Computed values

| Crystal | Space group | Method | Remark | Result | expt. |
|---|---|---|---|---|---|
| SrSbF5 | #57 | r2SCAN | - | gap slope with pressure -8.7 meV/GPa; computed gap slope with log volume 0.39 eV; computed least direct gap slope with log volume -0.77 eV; hydrostatic bulk modulus 44.2 GPa | - |
| double perovskite Sr2GaTaO6 | #225 | r2SCAN | - | gap slope with pressure 13.2 meV/GPa; computed gap slope with log volume -2.42 eV; computed least direct gap slope with log volume -2.42 eV; hydrostatic bulk modulus 183 GPa | - |
| Cu2MnSiS4 | #31 | r2SCAN | - | gap slope with pressure -6.4 meV/GPa; computed gap slope with log volume 0.52 eV; computed least direct gap slope with log volume 0.55 eV; log moment slope with log volume 0.08; hydrostatic bulk modulus 81.1 GPa | - |
| Ba5Sb3 | #193 | r2SCAN+rVV10 | - | gap slope with pressure 51.7 meV/GPa; computed gap slope with log volume -1.39 eV; computed least direct gap slope with log volume 0.14 eV; log moment slope with log volume 0.04; hydrostatic bulk modulus 26.8 GPa | - |
| Ca2Sn3O8 | #186 | r2SCAN | - | gap slope with pressure 48.0 meV/GPa; computed gap slope with log volume -5.18 eV; computed least direct gap slope with log volume -5.35 eV; hydrostatic bulk modulus 108 GPa | - |
| Cu6MnTaSe8 | #216 | r2SCAN | - | gap slope with pressure -16.5 meV/GPa; computed gap slope with log volume 0.61 eV; log moment slope with log volume -0.11; hydrostatic bulk modulus 36.8 GPa | - |
| Cu2MnSnSe2S2 | #5 | r2SCAN | - | gap slope with pressure 30.1 meV/GPa; computed gap slope with log volume -1.99 eV; computed least direct gap slope with log volume -1.99 eV; log moment slope with log volume 0.10; hydrostatic bulk modulus 66.1 GPa | - |
| Cs4PtS | #123 | r2SCAN | - | gap slope with pressure 65.2 meV/GPa; computed gap slope with log volume -0.96 eV; computed least direct gap slope with log volume -0.96 eV; hydrostatic bulk modulus 14.7 GPa | - |
| tolbachite (CuCl2) | - | r2SCAN+rVV10 | - | gap slope with pressure -58.0 meV/GPa; computed gap slope with log volume 1.03 eV; computed least direct gap slope with log volume 0.85 eV; log moment slope with log volume 0.09; hydrostatic bulk modulus 17.8 GPa | - |
| P4O7S | #2 | r2SCAN+rVV10 | - | gap slope with pressure -153 meV/GPa; computed gap slope with log volume 1.78 eV; computed least direct gap slope with log volume 1.79 eV; hydrostatic bulk modulus 11.6 GPa | - |
| CaV2O6 | C2/m | r2SCAN | - | gap slope with pressure -10.2 meV/GPa; computed gap slope with log volume 0.20 eV; computed least direct gap slope with log volume 0.85 eV; hydrostatic bulk modulus 19.2 GPa | bulk modulus = 49.1 GPa (powder, high-pressure synchrotron X-ray diffraction) |
| CaVO3 | #2 | r2SCAN+U | - | gap slope with pressure -13.6 meV/GPa; computed gap slope with log volume 2.46 eV; computed least direct gap slope with log volume 1.56 eV; log moment slope with log volume 0.63; hydrostatic bulk modulus 182 GPa | - |
| Cu2ScInO4 | #164 | r2SCAN | - | gap slope with pressure 24.3 meV/GPa; computed gap slope with log volume -3.36 eV; computed least direct gap slope with log volume -4.33 eV; hydrostatic bulk modulus 138 GPa | - |
| RbAg2AuS2 | #12 | r2SCAN+rVV10 | - | gap slope with pressure -93.4 meV/GPa; computed gap slope with log volume 1.46 eV; computed least direct gap slope with log volume -0.98 eV; hydrostatic bulk modulus 15.7 GPa | - |
| BaAu2SiSe3S | P1 | r2SCAN+rVV10 | - | gap slope with pressure -159 meV/GPa; computed gap slope with log volume 5.30 eV; computed least direct gap slope with log volume 5.76 eV; hydrostatic bulk modulus 33.3 GPa | - |
| YMg2Cr3S8 | #166 | r2SCAN | - | gap slope with pressure -1.3 meV/GPa; computed gap slope with log volume 0.10 eV; computed least direct gap slope with log volume 0.14 eV; log moment slope with log volume 0.37; hydrostatic bulk modulus 77.7 GPa | - |
| BaCoF5 | #19 | r2SCAN+U | - | gap slope with pressure -21.0 meV/GPa; computed gap slope with log volume 0.83 eV; computed least direct gap slope with log volume 0.83 eV; log moment slope with log volume 0.01; hydrostatic bulk modulus 39.2 GPa | - |
| Ba5Ru2O9Cl2 | #194 | r2SCAN | - | gap slope with pressure -11.8 meV/GPa; computed gap slope with log volume 0.67 eV; computed least direct gap slope with log volume 0.64 eV; log moment slope with log volume 0.12; hydrostatic bulk modulus 56.4 GPa | - |
| Ba2PtSnO6 | #166 | r2SCAN | - | gap slope with pressure 32.7 meV/GPa; computed gap slope with log volume -3.93 eV; computed least direct gap slope with log volume -3.52 eV; hydrostatic bulk modulus 120 GPa | - |
| Ca3NF3 | #221 | r2SCAN | - | gap slope with pressure 27.3 meV/GPa; computed gap slope with log volume -2.24 eV; computed least direct gap slope with log volume -2.24 eV; hydrostatic bulk modulus 81.8 GPa | - |
| Gd2Mo2O7 | #88 | r2SCAN+U | - | gap slope with pressure -11.3 meV/GPa; computed gap slope with log volume 2.19 eV; computed least direct gap slope with log volume 1.35 eV; log moment slope with log volume 0.05; hydrostatic bulk modulus 194 GPa | Gd2Mo2O7 (Fd-3m): bulk modulus = 151.8 GPa (powder, 295 K, synchrotron XRD in a diamond anvil cell) |
| ZnTiF6·6H2O | #148 | r2SCAN+rVV10 | - | gap slope with pressure -4.2 meV/GPa; computed gap slope with log volume 0.04 eV; computed least direct gap slope with log volume 0.06 eV; hydrostatic bulk modulus 8.4 GPa | - |
| MnSc2TeO8 | #65 | r2SCAN+U | - | gap slope with pressure 23.7 meV/GPa; computed gap slope with log volume -4.30 eV; computed least direct gap slope with log volume -4.56 eV; log moment slope with log volume 0.63; hydrostatic bulk modulus 182 GPa | - |
| La2MgCrO6 | P-1 | r2SCAN+U | - | gap slope with pressure -3.5 meV/GPa; computed gap slope with log volume 0.58 eV; computed least direct gap slope with log volume 0.58 eV; log moment slope with log volume 0.33; hydrostatic bulk modulus 164 GPa | - |
| BiInS3 | #62 | r2SCAN+rVV10 | - | gap slope with pressure -49.2 meV/GPa; computed gap slope with log volume 2.12 eV; computed least direct gap slope with log volume 1.85 eV; hydrostatic bulk modulus 43.1 GPa | - |
| CeAgP4O12 | #14 | r2SCAN+U | - | gap slope with pressure -1.2 meV/GPa; computed gap slope with log volume 0.06 eV; computed least direct gap slope with log volume 0.02 eV; log moment slope with log volume 0.01; hydrostatic bulk modulus 49.6 GPa | - |
| Li3PaSe4 | #13 | r2SCAN | - | gap slope with pressure -5.8 meV/GPa; computed gap slope with log volume 0.20 eV; computed least direct gap slope with log volume 0.61 eV; hydrostatic bulk modulus 34.5 GPa | - |
| LaYCu2O2Te2 | #99 | r2SCAN | - | gap slope with pressure 28.7 meV/GPa; computed gap slope with log volume -2.15 eV; computed least direct gap slope with log volume 0.60 eV; hydrostatic bulk modulus 75.1 GPa | - |
| InIrSe3 | #148 | r2SCAN+rVV10 | - | gap slope with pressure 118 meV/GPa; computed gap slope with log volume -5.90 eV; hydrostatic bulk modulus 49.9 GPa | - |
| NiVO3 | #2 | r2SCAN+U | - | gap slope with pressure -10.3 meV/GPa; computed gap slope with log volume 2.02 eV; computed least direct gap slope with log volume 1.87 eV; log moment slope with log volume 0.26; hydrostatic bulk modulus 197 GPa | - |
| Tm(OH)2Cl | P21/m | r2SCAN+rVV10 | 4f levels left out | gap slope with pressure 0.5 meV/GPa; computed gap slope with log volume -0.03 eV; computed least direct gap slope with log volume -0.03 eV; hydrostatic bulk modulus 60.6 GPa | - |
| Cs2PdC2 | P-3m1 | r2SCAN | - | gap slope with pressure 2.0 meV/GPa; computed gap slope with log volume -0.05 eV; hydrostatic bulk modulus 24.6 GPa | - |